First-principles data

| Crystal | Symmetry | System | Functional | Remark | Result | measured |
|---|---|---|---|---|---|---|
| In$_2$GaAs$_3$ | R3 | $\mathrm{Fe_{Ga}}$ (site 1 of 2), 1 in 4 | HSE12 | - | computed widest DOS gap near the Fermi level E$_F$ 0.878 eV; computed energy gap between occupied and unoccupied states 0.878 eV; net spin magnetization integrated over the cell 5 Bohr magnetons; largest atomic spin magnetic moment 3.928 Bohr magnetons | - |
| Ba$_2$ZnO$_3$ | C2/c | - | DFT-HSE06 | - | computed widest DOS gap near the Fermi level E$_F$ 4.435 eV; computed energy gap between occupied and unoccupied states 4.435 eV | - |
| InAlSe$_3$ | - | neutral $\mathrm{V_{Se}}$ (next to 1 Al) in a sheet, 45-atom cell | MS1 | - | computed widest DOS gap near the Fermi level E$_F$ 1.894 eV; computed energy gap between occupied and unoccupied states 1.894 eV | - |
| CsInF$_3$ | R$\bar{3}$ | $\mathrm{Br_{F}}$, 1 in 18 | optB88-vdW | - | computed widest DOS gap near the Fermi level E$_F$ 2.895 eV; computed energy gap between occupied and unoccupied states 2.895 eV | - |
| Mg3Y2Si3N8 | Pm | Sn substituting for Si (site 2 of 2), 1 in 6 | r2SCAN0 | - | computed widest DOS gap near the Fermi level E$_F$ 3.369 eV; computed energy gap between occupied and unoccupied states 3.369 eV | - |
| KMnSbCl6 | P312 | - | DFT-HSE06 | - | computed widest DOS gap near the Fermi level E$_F$ 4.221 eV; computed energy gap between occupied and unoccupied states 4.221 eV; largest atomic spin magnetic moment 4.574 Bohr magnetons | - |
| AgS2 | Cc | - | DFT-HSE06 | - | computed widest DOS gap near the Fermi level E$_F$ 2.667 eV; computed energy gap between occupied and unoccupied states 2.667 eV | - |
| Sc4HfTiO10 | Cm | Cd substituting for Sc (site 1 of 4), 1 in 12 | DD-r2SCANH | doubtful | computed widest DOS gap near the Fermi level E$_F$ 3.138 eV | - |
| Cs$_3$MnI$_5$ | I4/mcm | neutral $\mathrm{V_{Cs}}$ (11-fold site), 36-atom cell | DFT-HSE06 | - | computed widest DOS gap near the Fermi level E$_F$ 4.304 eV; computed energy gap between occupied and unoccupied states 0.000 eV; net spin magnetization integrated over the cell 19 Bohr magnetons; largest atomic spin magnetic moment 4.584 Bohr magnetons | - |
| Ga$_7$N$_3$As$_4$ | R3 | $\mathrm{O_{N}}$, 1 in 6 | DFT-HSE06 | - | computed widest DOS gap near the Fermi level E$_F$ 0.735 eV; computed energy gap between occupied and unoccupied states 0.000 eV | - |
| Mg2InSbO6 | R3 | Bi substituting for Sb, 14.3% Bi | DD-PBE0 | - | computed widest DOS gap near the Fermi level E$_F$ 4.697 eV; computed energy gap between occupied and unoccupied states 4.697 eV | - |
| chalcopyrite copper gallium telluride | - | $\mathrm{Zr_{Ga}}$, 1 in 8 | DFT-HSE06 | doubtful | computed widest DOS gap near the Fermi level E$_F$ 0.807 eV | undoped CuGaTe2 (chalcopyrite, I-42d): band gap 1.23 eV |
| Cd2Hg5Te7 | I-4m2 | neutral Hg vacancy (site 3 of 3), 28-atom cell | HISS | doubtful: the moment doesn't fit the electron count, so bands are partly filled on this k-mesh | computed widest DOS gap near the Fermi level E$_F$ 0.558 eV; computed energy gap between occupied and unoccupied states 0.000 eV; net spin magnetization integrated over the cell 0.760 Bohr magnetons; largest atomic spin magnetic moment 0.136 Bohr magnetons | - |
| Cs$_2$SnHg$_2$Te$_4$ | P$\bar{1}$ | neutral $\mathrm{Hg_{Sn}}$, 36-atom cell | DFT-HSE06 | - | computed widest DOS gap near the Fermi level E$_F$ 1.007 eV; computed energy gap between occupied and unoccupied states 1.007 eV | - |
| Li$_2$TlGaSe$_4$ | I$\bar{4}$ | neutral $\mathrm{Ga_{Tl}}$, 64-atom cell | DFT-HSE06 | - | computed widest DOS gap near the Fermi level E$_F$ 2.238 eV; computed energy gap between occupied and unoccupied states 2.238 eV | - |
| In3AlP3Sb | Pm | neutral Al-on-In antisite (next to 4 P), 32-atom cell | GW (G0W0 from r2SCAN) | - | computed widest DOS gap near the Fermi level E$_F$ 0.508 eV; computed energy gap between occupied and unoccupied states 0.508 eV | - |
| chromium antimony triselenide | Pnma | - | rev-vdW-DF2 | - | computed widest DOS gap near the Fermi level E$_F$ 0.548 eV; computed energy gap between occupied and unoccupied states 0.548 eV | band gap 0.7 eV (polycrystal, resistivity against temperature) |
| Mg3VO4 | Cmmm | Ta substituting for V, 1 in 4 | PBEsol+U | doubtful | computed widest DOS gap near the Fermi level E$_F$ 0.335 eV | - |
| Ga$_7$As$_5$Sb$_2$ | P1 | neutral $\mathrm{As_{Sb}}$ (site 2 of 2), 28-atom cell | GW (G0W0 from r2SCAN) | - | computed widest DOS gap near the Fermi level E$_F$ 0.919 eV; computed energy gap between occupied and unoccupied states 0.919 eV | - |
| ordered Ga$_{0.25}$Al$_{0.75}$N | P$\bar{4}$m2 | neutral $\mathrm{V_{N}}$ (next to 2 Al and 2 Ga), 32-atom cell | TM | - | computed widest DOS gap near the Fermi level E$_F$ 2.165 eV; computed energy gap between occupied and unoccupied states 0.000 eV | Ga0.25Al0.75N (alloy, wurtzite, P63mc): band gap 5.25 eV (film, 300 K, deep-UV photoluminescence) |
| kesterite CZTSe | I$\bar{4}$ | $\mathrm{Cd_{Cu}}$ (site 1 of 2), 25% Cd | LAK | - | computed widest DOS gap near the Fermi level E$_F$ 0.451 eV; computed energy gap between occupied and unoccupied states 0.000 eV | undoped Cu2ZnSnSe4 (I-4): band gap 1.0 eV |
| Pb$_5$S$_2$Se$_2$Te | Cm | $\mathrm{In_{Pb}}$ (next to 3 S and 3 Se), 1 in 15 | DFT-HSE06 | - | computed widest DOS gap near the Fermi level E$_F$ 0.766 eV; computed energy gap between occupied and unoccupied states 0.000 eV | - |
| potassium tetrafluoroargentate(III) | I4/mcm | $\mathrm{Cd_{Ag}}$, 1 in 4 | r2SCAN+D4 | - | computed widest DOS gap near the Fermi level E$_F$ 3.937 eV; computed energy gap between occupied and unoccupied states 0.786 eV | - |
| NbOBr3 | P-421m | neutral Nb vacancy, 40-atom cell | HSE06+D3(BJ) | - | computed widest DOS gap near the Fermi level E$_F$ 1.750 eV; computed energy gap between occupied and unoccupied states 1.750 eV; net spin magnetization integrated over the cell 1 Bohr magnetons; largest atomic spin magnetic moment 0.426 Bohr magnetons | - |
| gallium tantalate | Pnc2 | - | DD-RSH-CAM | - | computed widest DOS gap near the Fermi level E$_F$ 6.370 eV; computed energy gap between occupied and unoccupied states 6.370 eV | GaTaO4 (P2/c): band gap 4.61 eV (powder, diffuse reflectance) |
| cubic STO | Pm$\bar{3}$m | - | MVS | - | computed widest DOS gap near the Fermi level E$_F$ 2.330 eV; computed energy gap between occupied and unoccupied states 2.330 eV | band gap 3.2 eV (bulk) |
| Cd$_6$HgS$_6$Se | R3m | neutral $\mathrm{V_{Cd}}$ (site 4 of 6), 42-atom cell | DFT-HSE06 | doubtful: the moment doesn't fit the electron count, so bands are partly filled on this k-mesh | computed widest DOS gap near the Fermi level E$_F$ 1.016 eV; computed energy gap between occupied and unoccupied states 0.000 eV; net spin magnetization integrated over the cell 1 Bohr magnetons; largest atomic spin magnetic moment 0.356 Bohr magnetons | - |
| Hf$_3$N$_2$O$_3$ | Cmc2$_1$ | neutral $\mathrm{N_{i}}$, 32-atom cell | r2SCAN+D3(BJ)-ATM | doubtful | computed widest DOS gap near the Fermi level E$_F$ 1.654 eV | - |
| chalcopyrite silver aluminium sulfide | - | - | DFT-HSE06 | - | computed widest DOS gap near the Fermi level E$_F$ 3.157 eV; computed energy gap between occupied and unoccupied states 3.157 eV | band gap 3.13 eV (single crystal, room-temperature gap) |
| RbCaVCl6 | P312 | neutral V interstitial, 27-atom cell | DFT-HSE06 | doubtful | computed widest DOS gap near the Fermi level E$_F$ 3.065 eV; computed energy gap between occupied and unoccupied states 3.065 eV; net spin magnetization integrated over the cell 5 Bohr magnetons; largest atomic spin magnetic moment 2.468 Bohr magnetons | - |
| Be$_3$HgZn$_2$Te$_6$ | P3m1 | - | MS1 | - | computed widest DOS gap near the Fermi level E$_F$ 0.909 eV; computed energy gap between occupied and unoccupied states 0.909 eV | - |
| BaUSi$_2$O$_8$ | Cmcm | $\mathrm{Ga_{Si}}$, 1 in 4 | DFT-r2SCAN | - | computed widest DOS gap near the Fermi level E$_F$ 2.011 eV; computed energy gap between occupied and unoccupied states 0.073 eV | - |